Task: estimate the DFT-PBEsol result for strontium calcium zinc nitride (SrCaZnN2) [Cmcm, No. 63] (remark: doubtful).
Answer: static permittivity 20

Task: estimate the PBE+U result for HfNbZrTiO8 [Pm, No. 6] (remark: doubtful: it includes the strain energy of another functional's geometry).
Answer: energy of mixing from Hf2ZrTiO8 and Nb2ZrTiO8 in the Pm structure -39.07 meV/atom

Task: estimate the PET-MAD-S 1.6 (machine-learned potential) result for Si4GeC3 [P-43m, No. 215].
Answer: energy of formation 0.2 eV/atom

Q: What does PBE+D3(BJ) give for HfSnSe3Te [Cm]?
A: The density of states within about 0.2 eV of the Fermi level is 0.282 states/eV per atom.

Task: estimate the revPBE result for RuNiAl2 [P4/mmm].
Answer: density of states within about 0.4 eV of the Fermi level 0.369 states/eV per atom

Task: estimate the DFT (LDA) result for the (10-10) surface of Mg3SSe2 [P-3m1] (9.8 Å film).
Answer: electron affinity 4.1 eV

Task: estimate the DFT-PBE result for a neutral Mg-on-Zn antisite (site 2 of 2) in Mg3CdZn2O6 [Cm] (36-atom cell).
Answer: computed widest gap near the Fermi level 1.500 eV and computed gap between filled and empty levels 1.500 eV

Task: estimate the AM05 result for a neutral Al interstitial in In2AlPAs2 [P3m1, No. 156] (24-atom cell).
Answer: computed gap between filled and empty levels 0.000 eV

Task: estimate the DFT-PBE result for a (10-10) slab of hafnium sulfide (Hf2S) [P63/mmc, No. 194] (8.8 Å film).
Answer: work function 3.9 eV

Q: What does DFT-PBEsol give for intermetallic NiCuAl [P3m1, No. 156]?
A: The density of states within about 0.4 eV of the Fermi level is 0.601 states/eV per atom.

Task: estimate the DFT-PBEsol result for rubidium cadmium chloride (Rb2CdCl4) [I4/mmm, No. 139].
Answer: lattice constant a 5.194 Å and lattice constant c 16.01 Å
Measurements on it find a = 5.195, c = 16.13 Å (single crystal, 295 K, single-crystal X-ray diffraction).

Q: What does PET-OMat-S (machine-learned potential) give for the (10-10) surface of Re2N [P63/mmc] (9.8 Å film)?
A: The surface energy is 2.7 J/m2.

Q: What does HSE06@PBE give for a (001) slab of galena (PbS) [Fm-3m, No. 225] (11.8 Å film)?
A: The computed band gap is 1.6 eV.
Experimentally, bulk PbS (Fm-3m) has a band gap of 0.41 eV (powder, diffuse reflectance).

Q: What does PBE+D3 give for a (110) slab of ZB InP (6.3 Å film)?
A: The electron affinity is 4.5 eV.
Experiment gives the (110) surface of InP (F-43m) an electron affinity of 4.4 eV ((110) face, derived from the photoelectric threshold).

Q: What does DFT-PBE give for Pt replacing Hf in a sheet of hafnium selenide (HfSe2) (1 in 12)?
A: The ionization energy is 5.4 eV.

Q: What does SevenNet-l3i5 (machine-learned potential) give for intermetallic SrMgScCd [P4mm, No. 99]?
A: The lowest optical phonon at the zone centre (negative if imaginary) is 71.29 cm⁻¹.

Q: What does DFT-PBE give for the (110) surface of WCu [P4/mmm] (3.7 Å film)?
A: The density of states within about 0.2 eV of the Fermi level is 0.600 states/eV per atom.

Q: What does PET-OMat-S (machine-learned potential) give for indium aluminum arsenide (InAl2As3) [Imm2, No. 44]?
A: The energy of formation is -0.4 eV/atom.

Task: estimate the WC result for a (100) slab of ordered Si0.5Ge0.5 [Ama2, No. 40] (9.8 Å film, hydrogen-capped).
Answer: ionization energy 4.4 eV

Task: estimate the DFT-PBE result for intermetallic CoRhAl2 [P4/mmm, No. 123].
Answer: net moment 0.1 μB/atom

Q: What does DFT (LDA) give for a (11-20) slab of ordered Cd0.25Zn0.75O [P3m1, No. 156] (6.6 Å film) (remark: doubtful: it includes the strain energy of another functional's geometry)?
A: The surface energy is 1.0 J/m2.

Task: estimate the PET-MAD-S 1.6 (machine-learned potential) result for a (110) slab of RePtS2Te2 [Imm2, No. 44] (10.2 Å film).
Answer: surface energy 0.5 J/m2

Task: estimate the DFT-PBEsol result for a (11-20) slab of AlBN2 [P3m1, No. 156] (8.6 Å film).
Answer: electron affinity 2.5 eV

Q: What does SevenNet-0+D3(BJ) (machine-learned potential) give for a neutral Li interstitial in TiSiN2O [Cc, No. 9] (30-atom cell, from the pure elements)?
A: The defect formation energy is -1.5 eV.